Computed values

We ran WC on fergusonite LaNbO₄ (-0.8% [001] uniaxial strain) and found that its average volume per atom is 13.6 A^3/atom. Experimentally, unstrained LaNbO4 (C2/c) has a volume of 13.95 Å³/atom (diffraction).

When monoclinic HfO₂ in P2₁/c, monoclinic is calculated with r²SCAN, the lowest zone-center optical phonon frequency (negative if imaginary) is 113.1 1/cm, the orientationally averaged electronic relative permittivity ε_r,∞ is 4.541 and the long-wavelength refractive index n_∞ averaged over polarisation directions is 2.131. Experiment gives HfO2 (monoclinic, P21/c) a refractive index of 1.88 (film, at 630 nm, sputtered 120 min, 410 nm thick, spectrophotometry). Experiment gives HfO2 (phase not stated) an electronic permittivity of 4 (refractive index squared).

When GeSi3 in Cmme is calculated with HSE, the average volume per atom is 21.9 A^3/atom.

We ran HSE on Hf₂Pd in I4/mmm, tetragonal and found that its N(E) within ~0.2 eV of E_F is 0.449 states/eV per atom and its mean Fermi velocity ⟨v_F⟩ is 6.485 10⁵ m/s.

We ran HSE12s on MoN₃V₂ in R32, rhombohedral (fixed Ta₂MoN₃ cell) and found that its N(E) within ~0.2 eV of E_F is 0.364 states/eV per atom.

We ran SevenNet-0+D3(BJ) (machine-learned potential) on S₂Sb₂Se in R3̄m, rhombohedral (at a pressure of 1 GPa) and found that its average volume per atom is 23.5 A^3/atom.

When IrPd₃ in I4/mmm, tetragonal is calculated with HSE, the N(E) within ~0.2 eV of E_F is 0.847 states/eV per atom and the mean Fermi velocity ⟨v_F⟩ is 4.055 10⁵ m/s.

We ran GGA-PBEsol on BaBr₄Cs₂I₂Mg in I4/mmm, tetragonal (remark: without LO-TO splitting) and found that its maximum zone-center phonon frequency (no LO-TO splitting) is 241 1/cm.

We ran r²SCAN on In₃NPSb in P3m1, trigonal (remark: doubtful) and found that its ρ(300 K) is 86.4 uOhm cm.

We ran AM05 on K4Ca4Bi3As in I4mm (remark: doubtful: it includes the strain energy of another functional's geometry) and found that its KCaAs–KCaBi mixing energy (P4/nmm endmembers as reference) is 6.473 meV per atom.

When BiSb₃SeTe₅ in R3m, rhombohedral is calculated with GGA-PBEsol (remark: doubtful: it includes the strain energy of another functional's geometry), the ΔE_f is -0.19 eV/atom.

We ran GGA-PBEsol on Mg4STe3 in Pmn21 and found that its average volume per atom is 30.3 A^3/atom.

We ran GGA-PBEsol on ordered GaP₀.₂As₀.₈ in Imm2, orthorhombic (remark: without LO-TO splitting) and found that its maximum zone-center phonon frequency (no LO-TO splitting) is 353 1/cm.

We ran PBEsol+DMFT on Mo₄Pt in R3̄m, rhombohedral and found that its max. long-lived d moment (PM state) is 0.104 μ_B, its largest instantaneous d-shell moment m_inst is 1.750 μ_B and its quasiparticle mass enhancement factor m*/m_b is 1.097.

When Cd2Ta2O7 in Fd-3m is calculated with r²SCAN+D3(BJ)-ATM (remark: without LO-TO splitting), the maximum zone-center phonon frequency (no LO-TO splitting) is 927 1/cm.

We ran MACE-MPA-0+D3(BJ) (machine-learned potential) on CdHgS₄Zn₂ in Cm, monoclinic (+0.75% [010] uniaxial strain) and found that its strain-induced change in total energy is 0.230 meV per atom and its stress along the uniaxial loading direction (positive for tension) is 0.435 GPa.